According to HSE06+D3, D022 TaAl3 has a cell parameter a of 3.779 Å and a c-axis length of 8.396 Å. In the lab, TaAl3 (I4/mmm) shows a = 3.84, c = 8.56 Å (DO22). According to PBE0, Ba4Ag3Ge20 (Pm-3n) has a cell parameter a of 10.886 Å. Experimentally, it has a = 10.847 Å (clathrate type I, 298 K). At the rev-vdW-DF2 level, RbCoF3 (rubidium cobalt fluoride) (Pm-3m, cubic) shows a cell parameter a of 4.125 Å. As measured, RbCoF3 (Pm-3m) has a = 4.127 Å (cubic perovskite). According to PBE0, the Pt-Cu compound PtCu3 (Pm-3m, cubic) has a cell parameter a of 3.711 Å. Measurements on it find a = 3.682 Å (ordered Cu3Au type). At the vdW-DF3-opt2 level, catangasite (Ca3Ga3TaSi2O14) shows a cell parameter a of 8.114 Å and a c-axis length of 4.991 Å. When it is measured, a = 8.098, c = 4.977 Å (single crystal, 100 K, single-crystal X-ray diffraction). According to r²SCANh, dimorphite (As4S3) (Pnma, orthorhombic) has a cell parameter a of 9.427 Å, a lattice constant b of 8.251 Å and a c-axis length of 10.552 Å. Measurements on As4S3 (Pnma) find a = 9.12, b = 7.99, c = 10.1 Å (diffraction, on the paper's own axes). According to rev-vdW-DF2, PbHfO3 (lead hafnium oxide) (Pbam, orthorhombic) has a cell parameter a of 5.862 Å, a lattice constant b of 11.758 Å and a c-axis length of 8.205 Å. When it is measured, a = 5.856, b = 11.729, c = 8.212 Å (100 K, diffraction, on the paper's own axes). At the r²SCAN+D3 level, B11 TiAg (P4/nmm) shows a cell parameter a of 2.876 Å and a c-axis length of 8.093 Å. In the lab, it shows a = 4.11 Å (tP4). According to optB86b-vdW, NbS2Cl2 (C2/m, monoclinic) has a cell parameter a of 6.246 Å, a lattice constant b of 11.107 Å, a c-axis length of 6.662 Å and an interaxial angle β of 110.98 °. Measurements on it find a = 6.278, b = 11.091, c = 6.693 Å (crystal structure determination, on the paper's own axes). According to PBE, Ag2MoI4O14 (C2/c, monoclinic) has a cell parameter a of 12.738 Å, a lattice constant b of 5.900 Å, a c-axis length of 17.799 Å and an interaxial angle β of 98.23 °. At the AM05 level, K3B6O10Cl (R3m, rhombohedral) shows a cell parameter a of 10.103 Å and a c-axis length of 9.023 Å. In the lab, it shows a = 10.062, c = 8.836 Å (X-ray diffraction). According to HSE06+D3, kotoite-type Ni3(BO3)2 (remark: D3 may have made this false) has a cell parameter a of 4.444 Å, a lattice constant b of 5.368 Å and a c-axis length of 8.250 Å. When it is measured, a = 4.459, b = 5.396, c = 8.297 Å (diffraction, on the paper's own axes). According to rVV10, spinel ZnSc2S4 has a cell parameter a of 10.563 Å. Experiment gives ZnSc2S4 (Fd-3m) a = 10.491 Å (powder XRD). According to rev-vdW-DF2, Ba3Dy2P4S16 (Pbcn, orthorhombic) has a cell parameter a of 19.043 Å, a lattice constant b of 10.232 Å and a c-axis length of 12.590 Å. When it is measured, a = 19.112, b = 10.265, c = 12.602 Å (293 K, diffraction, on the paper's own axes). According to RPBE, monoclinic CrCl3 has a cell parameter a of 6.182 Å, a lattice constant b of 10.707 Å, a c-axis length of 7.449 Å and an interaxial angle β of 104.47 °. Experiment gives it a = 5.959, b = 10.321, c = 6.114 Å (monoclinic layered, 298 K, single crystal diffraction, on the paper's own axes). At the r²SCAN+rVV10 level, Heusler Co2MnSi (Fm-3m) shows a cell parameter a of 5.571 Å. When Co2MnSi (Fm-3m) is measured, a = 5.645 Å.